Simulation summary

With DFT-r2SCAN, we obtain for Cs2Ag2F13 (space group P-1) a magnetic moment of 0.06 μB per atom.
As measured, Mn3AlC (Pm-3m) has an ordered moment of 1.25 μB (perovskite type, for Mn) and a net moment of 0.72 μB/atom (extrapolated to 0 K, from the saturation magnetisation, on an induction-melted alloy). Calculations on Mn3AlC (space group Pm-3m) with DFT-PBE yield a largest atomic moment of 1.16 μB, a magnetisation of 0.82 T, a size of the spin polarisation at Fermi level of 42 % and a lead of parallel spins over the best other order of 10 meV per magnetic atom.